Calculated properties

DFT-LDA gives ordered Sn0.5Si0.5O2 [#113] (using the SnGeO4 cell parameters) a m_e* of 0.23 m0.
SevenNet-l3i5 (machine-learned potential) gives ordered GaP0.5Sb0.5 [#115] a bulk modulus K of 58 GPa.
bond-order (force field) gives Cd2ZnTe3 [Imm2] (-0.75% uniaxial strain along [001]) an average volume per atom of 31.6 Å³ per atom.
DFT (PBE) gives YIn2AlN4 [#139] a bulk modulus K of 166 GPa.
DFT (PBE) gives grattarolaite (Fe3PO7) ((0001) plane strained biaxially by +1.2%) (remark: not the ground state) an average volume per atom of 12.5 Å³ per atom. As measured, unstrained Fe3PO7 (R3m) has a volume of 11.54 Å³/atom (diffraction).
DFT (PBE) gives β-BeO ((001) plane strained biaxially by +2%) a lowest zone-centre optic mode frequency (negative when imaginary) of 195.8 cm^-1 and an average ε_∞ of 3.024. When unstrained BeO (P63mc) is measured, the electronic permittivity is 2.95 (square of refractive index).
DFT-LDA predicts that CaMoSe2Cl [#119] (using the CaMoS2Cl cell parameters) has a calculated energy band gap of 0.00 eV.
DFT (PBEsol) predicts that LiCuTi4S8 [#216] (remark: doubtful) has a density of states within about 0.4 eV of the Fermi energy of 0.488 states/eV per atom.
PW91 predicts that In2GaAlSe6 [#187] (remark: doubtful: it includes the strain energy of another functional's geometry) has a formation energy per atom of -0.48 eV/atom.
PBE+U gives K3FeSi2O7 [P63/mmc] a maximum atom-resolved spin moment of 4.380 μ_B.
DFT (PBE) predicts that HfTaCSi [#160] (using the HfMoCSi cell parameters) has a density of states within about 0.2 eV of the Fermi energy of 0.691 states/eV per atom and a Fermi velocity averaged over the Fermi surface of 3.601 10⁵ m/s.
r2SCAN meta-GGA predicts that HfNbVMoO8 [#47] has a total magnetic moment per atom of 0.33 μB/atom.
DFT (PBEsol) predicts that Si8C7Ge [#6] (-1.5% strain applied along the [010] axis) has a lattice parameter along the a axis of 5.552 Å, a b-axis lattice constant of 3.087 Å, a lattice constant c of 10.52 Å, a density ρ of 3.513 g cm⁻³, an avg. NN distance r_NN of 1.909 Å and a distance from germanium to the closest atom in its first coordination shell of 2.190 Å.
DFT (PBEsol) predicts that spinel MgRh2O4 [#227] ((111) plane strained biaxially by +2%) has a mean in-plane stress σ_∥ (positive = tensile) of 5.042 GPa.
GFN1-xTB (tight binding) gives ordered Sn0.25Ge0.375Si0.375 [#8] a bulk modulus K of 72 GPa.
DFT (PBE) gives Ni2Cu2Al [I4/mmm] an average volume per atom of 11.8 Å³ per atom.
r2SCAN+D3(BJ) gives CdHgSSe [#156] a calculated direct band gap of 0.174 eV.
HSE06@PBE predicts that Ga2BP3 [#44] ((001) plane strained biaxially by -3%) has a calculated direct band gap of 1.865 eV.
SevenNet-0 (machine-learned potential) predicts that Hf4ZrW3C8 [#8] ((001) plane strained biaxially by +1.2%) has an average volume per atom of 11.9 Å³ per atom.
r2SCAN meta-GGA gives NiBe [#221] a density of states within about 0.2 eV of the Fermi energy of 0.461 states/eV per atom, a Fermi velocity averaged over the Fermi surface of 4.585 10⁵ m/s, a G_Hill of 104.7 GPa, a Young's modulus (Voigt–Reuss–Hill average) of 266.9 GPa, a single-crystal elastic constant C44 of 153.3 GPa and a melting point of 1919 K. In experiments on it, the Young's modulus is 186 GPa and the melting point is 1470 °C.
DFT (PBEsol) gives ScVSi2 [#26] (+4.5% strain applied along the [001] axis) a calculated energy band gap of 0.00 eV.
LAK predicts that Ba2SrTi3O9 [P4mm] has a calculated energy band gap of 2.41 eV.
DFT (PBEsol) predicts that ScBiIn2O6 [#164] has a m_e* of 0.41 m0.
DFT (PBEsol) predicts that Gd2CuS4 [#139] has a total magnetic moment per atom of 1.99 μB/atom.